Simulation summary

Calculations on FeCoGa2 (space group P4/mmm) (-3.6% uniaxial strain along [110]) with WC yield an electronic DOS in a window of about ±0.2 eV centered on the Fermi energy of 0.736 states/eV per atom, a Fermi velocity averaged over the Fermi surface of 2.685 10⁵ m/s, a spin polarization near E$_{F}$ of -49.88 % and a largest atomic spin magnetic moment of 0.476 μ_B.

Calculations on B2 CoAl (space group Pm$\bar{3}$m) with DFT (PBE) yield an electronic DOS in a window of about ±0.2 eV centered on the Fermi energy of 0.441 states/eV per atom and a Fermi velocity averaged over the Fermi surface of 3.130 10⁵ m/s.

With DFT (PBE), we obtain for Ta3AlC2 (space group P63/mmc) a ΔE$_{f}$ of -0.62 eV per atom.

Calculations on K2TaNbO6 (space group P4/mmm) (at 4 GPa) with rSCAN yield a calculated E$_{gap}$ of 2.03 eV. In the lab, KTa0.5Nb0.5O3 (alloy) at ambient pressure shows a band gap of 3.6 eV.

Calculations on Ta$_{3}$VO$_{10}$ (space group Pm) with DFT (PBE) yield a ΔE$_{f}$ of -2.66 eV per atom.

With DFT (PBEsol), we obtain for Cu$_{2}$Pt$_{3}$ (space group P$\bar{3}$m1) an electronic DOS in a window of about ±0.2 eV centered on the Fermi energy of 1.317 states/eV per atom.

With EAM (force field), we obtain for W$_{6}$PtAl (space group P$\bar{4}$m2) a Voigt–Reuss–Hill shear modulus of 126.2 GPa, an E$_{Hill}$ of 329.7 GPa, a C$_{11}$ of 512.1 GPa, a C$_{12}$ of 169.0 GPa, a C$_{13}$ of 169.6 GPa and a C$_{33}$ of 513.3 GPa.

With DFT (PBEsol), we obtain for ordered Mg$_{0.5}$Cd$_{0.25}$Zn$_{0.25}$O (space group Pm) a d$_{min}$(Zn–first shell) of 1.962 Å and a maximum distance from Zn to its first-shell neighbors of 2.013 Å.

With DFT (PBE), we obtain for ordered PbS$_{0.5}$Se$_{0.5}$ (space group Fd$\bar{3}$m) (remark: doubtful: the gap is so narrow that the bands may be inverted) an average electron effective mass of 0.11 m_0.

Calculations on rhombohedral NiS (+2% biaxial strain parallel to (0001)) with SCAN yield an electronic DOS in a window of about ±0.2 eV centered on the Fermi energy of 0.452 states/eV per atom.

Calculations on Ti2NbMoN4 (space group P3m1) (+1% uniaxial strain along [1-100]) with PW91 yield an electronic DOS in a window of about ±0.2 eV centered on the Fermi energy of 0.655 states/eV per atom.

Calculations on ScInCS (space group P3m1) with RPBE (remark: doubtful) yield an average electron effective mass of 1.50 m_0.

With GFN1-xTB (tight binding), we obtain for ordered Ge$_{0.25}$Si$_{0.75}$ (space group P2/m) ([100] axis strained uniaxially by +0.5%) (remark: without LO-TO splitting) a maximum zone-center phonon frequency (no LO-TO splitting) of 442 cm^-1. When Ge0.25Si0.75 (diamond-type random alloy, Fd-3m) is measured, the highest zone-centre phonon is 502 cm⁻¹ (film, 300 K, Raman scattering).

Calculations on rock salt CdTe with DFT (PBEsol) yield a C$_{44}$ of 15.53 GPa, a Poisson's ratio (Hill) of 0.333, a longitudinal wave velocity of the polycrystalline aggregate of 3.391 km/s, a v$_{t}$ (polycrystal) of 1.696 km/s and a Θ$_{D}$ (elastic) of 188.9 K. In the lab, CdTe (F-43m) shows a Debye temperature of 158 K (from elastic constants, from measured elastic constants). In the lab, CdTe (zincblende, F-43m) shows a Poisson's ratio of 0.41, a longitudinal speed of sound of 3.35 km/s and a transverse speed of sound of 1.7 km/s (300 K).

Calculations on Pb2HfSnO6 (space group I4/m) with MACE-MPA-0 (machine-learned potential) yield a minimum optical phonon frequency ω$_{min}$ at the Γ point (imaginary modes negative) of -78.77 cm^-1.

With MACE-MPA-0 (machine-learned potential), we obtain for ordered Mg$_{0.5}$Zn$_{0.5}$Se (space group P3m1) (+1% uniaxial deformation along [1$\bar{1}$00], cell otherwise fixed) a minimum optical phonon frequency ω$_{min}$ at the Γ point (imaginary modes negative) of 52.58 cm^-1.

With GLLB-SC, we obtain for Y$_{3}$Sc$_{2}$GaN$_{6}$ (space group P3m1) (+1.6% biaxial strain parallel to (11$\bar{2}$0)) a hole conductivity effective mass (directional harmonic mean) of 0.757 m_0.

Calculations on Ge$_{2}$ZrSnO$_{6}$ (space group I4mm) (at p = 6 GPa) with RPBE yield an atomic volume of 13.8 Å³/atom.

Calculations on Nb$_{2}$PtCu (space group P4/mmm) with DFT (PBE) yield a D$_{calc}$ of 11.39 g/cc, an average distance from each atom to its closest neighbor of 2.704 Å, an a of 3.444 Å, a length of lattice vector c of 5.463 Å and an average distance from the Nb site to its 14 nearest neighbors of 2.970 Å.

With DFT (PBEsol), we obtain for Na$_{2}$CuP (space group Cmcm) a hole conductivity effective mass (directional harmonic mean) of 0.562 m_0.

Calculations on YNi$_{2}$Si$_{2}$ (space group I4/mmm) (at p = 6 GPa) with DFT (PBEsol) yield an a of 3.873 Å, a length of lattice vector c of 9.348 Å, a D$_{calc}$ of 6.215 g/cc, an average distance from each atom to its closest neighbor of 2.401 Å, a d$_{min}$(Si–first shell) of 2.255 Å and a maximum distance from Si to its first-shell neighbors of 2.364 Å. In the lab, YNi2Si2 (I4/mmm) at ambient pressure shows a = 3.955, c = 9.568 Å (powder, X-ray diffraction).

Calculations on In$_{2}$Cu (space group Fm$\bar{3}$m) ([001] axis strained uniaxially by +1.6%) with DFT-LDA yield a minimum optical phonon frequency ω$_{min}$ at the Γ point (imaginary modes negative) of 117.5 cm^-1.

With HSE06@PBE, we obtain for Ga$_{5}$InN$_{6}$ (space group P3m1) (+1% (0001) biaxial strain, out-of-plane dimension fixed) a calculated smallest direct gap of 1.903 eV.

With HSE03, we obtain for a 2D sheet of Bi$_{2}$Te$_{3}$ (biaxial in-plane strain ε = -1%) (remark: doubtful: the k-points may have missed a band edge, or a crossing of bands) a calculated E$_{gap}$ of 1.49 eV.

With DFT (PBE), we obtain for LaYAl2O6 (space group P-3m1) an atomic volume of 12.9 Å³/atom.

Calculations on ordered Sn$_{0.125}$Ge$_{0.875}$S$_{0.25}$Se$_{0.75}$ (space group Pm) with PBE0@PBE yield a calculated smallest direct gap of 1.847 eV.

With HSE06 hybrid DFT, we obtain for Tl$_{3}$TaSe$_{4}$ (space group I$\bar{4}$3m) a calculated smallest direct gap of 2.962 eV.

With PW91, we obtain for InNiO$_{3}$ (space group P6$_{3}$/mmc) a ΔE$_{f}$ of -1.17 eV per atom.

With r2SCAN+D3(BJ), we obtain for GaBAsSb (space group Pmm2) (remark: doubtful) an electronic DOS in a window of about ±0.2 eV centered on the Fermi energy of 0.034 states/eV per atom.

Calculations on RuCoNi$_{2}$Si$_{8}$ (space group P2/m) with PET-OMat-S (machine-learned potential) yield a compression modulus of 160 GPa.

Calculations on Li$_{3}$VTe$_{3}$S (space group R3m) with DFT (PBEsol) yield a hole conductivity effective mass (directional harmonic mean) of 0.777 m_0, a Voigt–Reuss–Hill shear modulus of 3.89 GPa, an E$_{Hill}$ of 10.27 GPa, a C$_{11}$ of 12.67 GPa and a C$_{12}$ of 5.39 GPa.

Calculations on Y3Sc2InN6 (space group Pm) (+5.4% shear strain between [100] and [010]) with DFT (PBE) yield a calculated E$_{gap}$ of 0.46 eV.